{"formula": "tetragonal CaNi2Sb2O4Se2", "sg": "I4/mmm, no. 139", "case": "+2.4% uniaxial strain parallel to [110]", "xc": "r²SCAN+rVV10", "lattice constant a [angstrom]": 3.780, "unit-cell parameter c [angstrom]": 25.31, "volumetric mass density [g/cc]": 5.723, "average nearest-neighbor distance [angstrom]": 2.203, "minimum first-shell coordination distance d_min of O [angstrom]": 2.091, "longest O–X distance (X = first-shell neighbor) [angstrom]": 2.091}
{"formula": "CdNiC2O6", "sg": "R-3", "xc": "r2SCAN meta-GGA", "lattice constant a [angstrom]": 4.757, "unit-cell parameter c [angstrom]": 15.52, "volumetric mass density [g/cc]": 4.770, "average nearest-neighbor distance [angstrom]": 1.465}
{"formula": "hexagonal TiMnAs", "sg": "P-62m, no. 189", "case": "ferromagnetic alignment", "xc": "GGA-PBEsol", "lattice constant a [angstrom]": 6.292, "unit-cell parameter c [angstrom]": 3.505, "volumetric mass density [g/cc]": 7.368, "average nearest-neighbor distance [angstrom]": 2.437}
{"formula": "tetragonal Mg2CrTl5B2", "sg": "P4/mbm, no. 127", "xc": "GGA-PBE", "lattice constant a [angstrom]": 11.15, "unit-cell parameter c [angstrom]": 3.639}
{"formula": "orthorhombic GaSc2N3", "sg": "Cmcm, no. 63", "xc": "r2SCAN meta-GGA", "lattice constant a [angstrom]": 3.551, "b-axis lattice constant [angstrom]": 19.00, "unit-cell parameter c [angstrom]": 4.503, "volumetric mass density [g/cc]": 4.409, "average nearest-neighbor distance [angstrom]": 2.035, "minimum first-shell coordination distance d_min of Ga [angstrom]": 1.929}
{"formula": "orthorhombic CP2OSe2", "sg": "P212121, no. 19", "xc": "r²SCAN+D3(BJ)", "remark": "doubtful: two programs disagree under rev-vdW-DF2", "lattice constant a [angstrom]": 4.161, "b-axis lattice constant [angstrom]": 9.392}
{"formula": "triclinic ZnSnGePAs", "sg": "P1, no. 1", "case": "(001)-plane biaxial strain: +1%", "xc": "r2SCAN meta-GGA", "lattice constant a [angstrom]": 3.990, "b-axis lattice constant [angstrom]": 4.858, "unit-cell parameter c [angstrom]": 6.241, "volumetric mass density [g/cc]": 5.403, "average nearest-neighbor distance [angstrom]": 2.459, "minimum first-shell coordination distance d_min of Sn [angstrom]": 2.584}
{"formula": "fluorite-type PtSn2", "case": "(111)-plane biaxial strain: +0.75%", "experiment": "unstrained PtSn2 (fluorite, Fm-3m): a = 6.42 Å (298 K)", "xc": "r2SCAN meta-GGA", "lattice constant a [angstrom]": 6.498, "volumetric mass density [g/cc]": 10.47, "average nearest-neighbor distance [angstrom]": 2.794, "minimum first-shell coordination distance d_min of Pt [angstrom]": 2.794, "longest Pt–X distance (X = first-shell neighbor) [angstrom]": 2.820, "out-of-plane strain normal to (111) [%]": -0.874}
{"formula": "monoclinic ZrW2TiC4", "sg": "C2/m, no. 12", "xc": "r2SCAN meta-GGA", "lattice constant a [angstrom]": 10.42, "b-axis lattice constant [angstrom]": 3.111, "unit-cell parameter c [angstrom]": 5.469, "volumetric mass density [g/cc]": 10.54, "average nearest-neighbor distance [angstrom]": 2.157, "angle between the a and c axes of the conventional cell [°]": 99.68}
{"formula": "orthorhombic dicalcium cuprate (Ca2CuO3)", "sg": "Immm, no. 71", "experiment": "a = 3.259, b = 3.779, c = 12.239 Å (diffraction, on the paper's own axes), density = 4.28 g/cm³ (single crystal, directly measured density)", "xc": "GGA-PBEsol", "lattice constant a [angstrom]": 3.236, "b-axis lattice constant [angstrom]": 3.781, "unit-cell parameter c [angstrom]": 12.04, "volumetric mass density [g/cc]": 4.323, "average nearest-neighbor distance [angstrom]": 2.038}
{"formula": "hexagonal BaZrAs2", "sg": "P63/mmc, no. 194", "xc": "r2SCAN meta-GGA", "lattice constant a [angstrom]": 4.088, "unit-cell parameter c [angstrom]": 14.81, "volumetric mass density [g/cc]": 5.861, "average nearest-neighbor distance [angstrom]": 2.900, "minimum first-shell coordination distance d_min of As [angstrom]": 2.787, "longest As–X distance (X = first-shell neighbor) [angstrom]": 2.787}
{"formula": "tetragonal K2HgSiTe4", "sg": "I-42m, no. 121", "case": "+0.75% uniaxial strain parallel to [001]", "xc": "HSE06 hybrid DFT", "lattice constant a [angstrom]": 8.653, "unit-cell parameter c [angstrom]": 7.326, "volumetric mass density [g/cc]": 4.948, "average nearest-neighbor distance [angstrom]": 2.847, "minimum first-shell coordination distance d_min of K [angstrom]": 3.602, "longest K–X distance (X = first-shell neighbor) [angstrom]": 3.856}
{"formula": "hexagonal V2GaC", "sg": "P63/mmc, no. 194", "case": "(0001)-plane biaxial strain: +1%", "experiment": "unstrained V2GaC (MAX phase, P63/mmc): a = 2.93, c = 12.84 Å; unstrained V2GaC (P63/mmc): density = 6.39 g/cm³ (theoretical density from lattice parameters)", "xc": "r2SCAN meta-GGA", "lattice constant a [angstrom]": 2.947, "unit-cell parameter c [angstrom]": 12.69, "volumetric mass density [g/cc]": 6.393, "average nearest-neighbor distance [angstrom]": 2.186, "minimum first-shell coordination distance d_min of Ga [angstrom]": 2.693, "longest Ga–X distance (X = first-shell neighbor) [angstrom]": 2.947}
{"formula": "tetragonal SrTe3", "sg": "P-421m, no. 113", "case": "pressure: 0.5 GPa", "xc": "HSE06 hybrid DFT", "lattice constant a [angstrom]": 7.833, "unit-cell parameter c [angstrom]": 4.254, "volumetric mass density [g/cc]": 5.985, "average nearest-neighbor distance [angstrom]": 2.966, "minimum first-shell coordination distance d_min of Sr [angstrom]": 3.513, "longest Sr–X distance (X = first-shell neighbor) [angstrom]": 4.254}
{"formula": "C2H6O6", "sg": "P21/c", "case": "at 1.5 GPa", "experiment": "C2H6O6 (P21/c): a = 6.121, c = 11.89 Å (298 K, powder X-ray diffraction, on the paper's own axes)", "xc": "HSE06+D3", "remark": "doubtful: two programs disagree under rVV10", "lattice constant a [angstrom]": 5.802, "b-axis lattice constant [angstrom]": 3.353, "volume strain εV [%]": -5.659}
{"formula": "tetragonal Nb3B2", "sg": "P4/mbm, no. 127", "case": "(001)-plane biaxial strain: +2.4%", "experiment": "unstrained Nb3B2 (P4/mbm): density = 8 g/cm³ (X-ray); unstrained Nb3B2 (U3Si2 type, P4/mbm): a = 6.185, c = 3.281 Å", "xc": "r2SCAN meta-GGA", "lattice constant a [angstrom]": 6.355, "unit-cell parameter c [angstrom]": 3.250, "volumetric mass density [g/cc]": 7.600, "average nearest-neighbor distance [angstrom]": 2.262, "minimum first-shell coordination distance d_min of Nb [angstrom]": 2.470, "longest Nb–X distance (X = first-shell neighbor) [angstrom]": 2.846}
{"formula": "orthorhombic IrMoO5", "sg": "Amm2, no. 38", "case": "pressure: 2 GPa", "xc": "r2SCAN meta-GGA", "lattice constant a [angstrom]": 3.753, "b-axis lattice constant [angstrom]": 3.909, "unit-cell parameter c [angstrom]": 12.35, "volumetric mass density [g/cc]": 6.752, "average nearest-neighbor distance [angstrom]": 1.880, "minimum first-shell coordination distance d_min of O [angstrom]": 1.766}
{"formula": "monoclinic Mo4W5", "sg": "C2/m, no. 12", "case": "(001)-plane biaxial strain: -2%", "xc": "r2SCAN meta-GGA", "lattice constant a [angstrom]": 9.295, "b-axis lattice constant [angstrom]": 4.387, "unit-cell parameter c [angstrom]": 8.229, "volumetric mass density [g/cc]": 15.54, "average nearest-neighbor distance [angstrom]": 2.683, "minimum first-shell coordination distance d_min of Mo [angstrom]": 2.681}
{"formula": "monoclinic Cu2ZnSi2", "sg": "C2/m, no. 12", "case": "(001)-plane biaxial strain: +2%", "xc": "r2SCAN meta-GGA", "lattice constant a [angstrom]": 5.249, "b-axis lattice constant [angstrom]": 6.524, "unit-cell parameter c [angstrom]": 4.503, "volumetric mass density [g/cc]": 5.541, "average nearest-neighbor distance [angstrom]": 2.410, "minimum first-shell coordination distance d_min of Cu [angstrom]": 2.388}
{"formula": "monoclinic CrPd2", "sg": "P21/m, no. 11", "case": "(001)-plane biaxial strain: -2.4%", "xc": "GGA-PBEsol", "lattice constant a [angstrom]": 3.670, "b-axis lattice constant [angstrom]": 3.813, "unit-cell parameter c [angstrom]": 6.172, "volumetric mass density [g/cc]": 10.66, "average nearest-neighbor distance [angstrom]": 2.643, "minimum first-shell coordination distance d_min of Pd [angstrom]": 2.639}
{"formula": "triclinic C14H26NiO6", "sg": "P-1, no. 2", "experiment": "a = 8.923, b = 5.283, c = 9.522 Å (single crystal, single-crystal X-ray diffraction, on the paper's own axes)", "xc": "r²SCAN+rVV10", "lattice constant a [angstrom]": 5.201, "b-axis lattice constant [angstrom]": 8.635, "unit-cell parameter c [angstrom]": 9.036, "volumetric mass density [g/cc]": 1.529, "average nearest-neighbor distance [angstrom]": 1.131}
{"formula": "stannite Cu2CdSnTe4", "case": "(110)-plane biaxial strain: +1.2%", "experiment": "unstrained Cu2CdSnTe4 (tetragonal, I-42m): a = 6.198, c = 12.256 Å, density = 6.1318 g/cm³ (calculated from lattice parameters, X-ray diffraction)", "xc": "r2SCAN meta-GGA", "lattice constant a [angstrom]": 6.264, "unit-cell parameter c [angstrom]": 12.52, "volumetric mass density [g/cc]": 5.871, "average nearest-neighbor distance [angstrom]": 2.656, "minimum first-shell coordination distance d_min of Te [angstrom]": 2.594, "longest Te–X distance (X = first-shell neighbor) [angstrom]": 2.860}
{"formula": "rhombohedral Hf2VS6", "sg": "R-3, no. 148", "case": "(0001)-plane biaxial strain: +3%", "xc": "rev-vdW-DF2", "lattice constant a [angstrom]": 6.245, "unit-cell parameter c [angstrom]": 16.89, "volumetric mass density [g/cc]": 5.242, "average nearest-neighbor distance [angstrom]": 2.457, "minimum first-shell coordination distance d_min of V [angstrom]": 2.431, "longest V–X distance (X = first-shell neighbor) [angstrom]": 2.431}
{"formula": "A15 Ta3Sn", "case": "+1% uniaxial strain parallel to [111]", "experiment": "unstrained Ta3Sn (A15, Pm-3n): a = 5.277 Å (low state of order)", "xc": "r2SCAN meta-GGA", "lattice constant a [angstrom]": 5.302, "volumetric mass density [g/cc]": 14.74, "average nearest-neighbor distance [angstrom]": 2.729, "minimum first-shell coordination distance d_min of Sn [angstrom]": 2.963, "longest Sn–X distance (X = first-shell neighbor) [angstrom]": 2.964, "strain averaged over the two transverse directions [%]": -0.410}
{"formula": "tetragonal Mn8Sn", "sg": "I4/mmm, no. 139", "case": "-1% uniaxial strain parallel to [001]", "xc": "r2SCAN meta-GGA", "lattice constant a [angstrom]": 7.646, "unit-cell parameter c [angstrom]": 3.549, "volumetric mass density [g/cc]": 8.935, "average nearest-neighbor distance [angstrom]": 2.321, "minimum first-shell coordination distance d_min of Mn [angstrom]": 2.251, "longest Mn–X distance (X = first-shell neighbor) [angstrom]": 2.844}
{"formula": "tetragonal CrGaBr2F", "sg": "P4/mmm, no. 123", "case": "magnetic ordering: ferromagnetic", "xc": "GGA-PBEsol", "lattice constant a [angstrom]": 5.240, "unit-cell parameter c [angstrom]": 3.902, "volumetric mass density [g/cc]": 4.659, "average nearest-neighbor distance [angstrom]": 2.482}
{"formula": "orthorhombic Y3Co4As4", "sg": "Immm, no. 71", "xc": "r2SCAN meta-GGA", "lattice constant a [angstrom]": 3.863, "b-axis lattice constant [angstrom]": 3.974, "unit-cell parameter c [angstrom]": 23.95, "volumetric mass density [g/cc]": 7.247, "average nearest-neighbor distance [angstrom]": 2.468}
{"formula": "monoclinic Na2LaYSe4", "sg": "P2/m, no. 10", "xc": "HSE06 hybrid DFT", "lattice constant a [angstrom]": 7.374, "b-axis lattice constant [angstrom]": 4.241, "unit-cell parameter c [angstrom]": 7.349, "volumetric mass density [g/cc]": 4.518, "average nearest-neighbor distance [angstrom]": 2.944, "angle between the a and c axes of the conventional cell [°]": 109.4}
{"formula": "LuPdAl", "sg": "Pnma", "case": "+3% uniaxial strain along [001]", "xc": "r2SCAN meta-GGA", "lattice constant a [angstrom]": 6.685, "b-axis lattice constant [angstrom]": 4.315, "unit-cell parameter c [angstrom]": 7.901, "volumetric mass density [g/cc]": 8.987, "average nearest-neighbor distance [angstrom]": 2.665, "minimum first-shell coordination distance d_min of Pd [angstrom]": 2.573}
{"formula": "trigonal Hf2TiW3C2", "sg": "P3m1, no. 156", "case": "(0001)-plane biaxial strain: +2.25%", "xc": "r2SCAN meta-GGA", "lattice constant a [angstrom]": 3.118, "unit-cell parameter c [angstrom]": 14.57, "volumetric mass density [g/cc]": 13.27, "average nearest-neighbor distance [angstrom]": 2.369, "minimum first-shell coordination distance d_min of W [angstrom]": 2.141, "longest W–X distance (X = first-shell neighbor) [angstrom]": 2.153}
{"formula": "rhombohedral KBe2BO3F2", "sg": "R-3c, no. 167", "experiment": "a = 4.42, c = 37.487 Å (291 K, diffraction); KBe2BO3F2 (R32): density = 2.4 g/cm³ (single crystal)", "xc": "r2SCAN meta-GGA", "lattice constant a [angstrom]": 4.430, "unit-cell parameter c [angstrom]": 36.86, "volumetric mass density [g/cc]": 2.448, "average nearest-neighbor distance [angstrom]": 1.591, "smallest separation between any beryllium atom and another atom [angstrom]": 1.523}
{"formula": "tetragonal RuCoSi", "sg": "P4/nmm, no. 129", "xc": "GGA-PBEsol", "lattice constant a [angstrom]": 3.509, "unit-cell parameter c [angstrom]": 5.806, "volumetric mass density [g/cc]": 8.740, "average nearest-neighbor distance [angstrom]": 2.312}